Simulation summary

crystal, space group, case, theory, remark, result, experimental value
Ga₃Se₂S, "P3m1, #156", -, HSE06+D3(BJ), -, calculated width of the largest electronic gap close to EF 1.938 eV; calculated E_gap (HOMO-LUMO) 1.938 eV, -
AgGa₄Al₃, "C2/m, #12", -, HSE06, doubtful: it includes the strain energy of another functional's geometry, formation energy 0.08 eV atom⁻¹, -
Rb₃BAs₂, "C2/c, #15", -, HSE06, -, cell parameter a 9.874 angstrom; b lattice parameter 9.520 angstrom; cell length c 9.632 angstrom; angle β between the conventional lattice vectors a and c 110.6 deg, "a = 9.772, b = 9.443, c = 9.649 Å (on the paper's own axes)"
Ag₂HgSiSe₄, "I4̄2m, #121", "(100) facet, 14.6 Å film", HSE06, -, calculated lowest direct bandgap 1.165 eV, -
Sc4In3N7, Immm, "neutral Sc vacancy (site 2 of 2), 28-atom cell", r2SCAN+rVV10, -, total spin moment per cell 2.972 μB; highest spin magnetic moment among all atomic sites 0.448 μB, -
Hf2GeSb, P63/mmc, "neutral Sb-on-Ge antisite, 32-atom cell, from the pure elements", PBEsol, -, formation energy E_f 0.60 eV, -
Y₂Hf₂N₃, "C2/m, #12", "(001) facet, 10.9 Å film", PBEsol, -, work function 3.68 eV, -
LaZr₂Sn, "Cmcm, #63", "(001) facet, 4.4 Å film", PBEsol, -, γ_surf 1.34 J/m2, -
HfTeSe₄, "P2/m, #10", "ultrathin sheet, 2 layers", r2SCAN+D3(BJ), -, valence band maximum below the vacuum level 5.77 eV, -
Sn2GeSi, P21/m, -, HSE06, -, cell parameter a 7.415 angstrom; b lattice parameter 4.289 angstrom; cell length c 7.417 angstrom; theoretical density 5.047 g/cm3; ⟨dNN⟩ 2.504 angstrom; angle β between the conventional lattice vectors a and c 109.4 deg, -
TiVInC, "P3̄m1, #164", "Zn_In center, 1 in 8", HSE06, -, D(E) averaged from about 0.4 eV below to about 0.4 eV above EF 0.386 states/eV per atom, -
SrInSn4, Immm, -, PET-OMAD-S (machine-learned potential), -, lowest ω_opt(Γ) (< 0 if imaginary) 48.48 cm-1, -